Within HSE, Sr5N2Se2 (C2/m) is found to have a cell volume per atom of 26.5 Å³/atom.
Within PBEsol+D3(BJ), La2AsN (P4/mmm) (uniaxial strain ε = +2.4% along [110]) is found to have a cell volume per atom of 23.5 Å³/atom.
thallium(I) telluride (Tl2Te) (P-3m1) was studied in MACE-MPA-0 (machine-learned potential), where its cell volume per atom equals 38.5 Å³/atom. Experiment gives Tl2Te (C2/c) a volume of 32.68 Å³/atom (293 K, diffraction).
Within HSE12s, Ti5Ta (P-62m) (uniaxial strain ε = -2.4% along [0001]) is found to have a cell volume per atom of 17.2 Å³/atom.
PbPd6Bi (Amm2) was studied in GGA-PBEsol, where its cell volume per atom equals 16.6 Å³/atom.
Within HSE06+D3(BJ), C23H11F5O2S2 (P-1) (at a pressure of 1.5 GPa) (remark: doubtful: the cell isn't fully relaxed) is found to have a cell volume per atom of 9.8 Å³/atom. Measurements on C23H11F5O2S2 (P-1) at ambient pressure find a volume of 11.21 Å³/atom (293 K, diffraction).
Within DFT-LDA, Al5Te6 (C2/m) is found to have a cell volume per atom of 25.0 Å³/atom.
MgBe2Zn2S5 (R3m) (R3m ordering, 40% unlike pairs) was studied in CHGNet 0.3.0 (machine-learned potential), where its cell volume per atom equals 18.4 Å³/atom.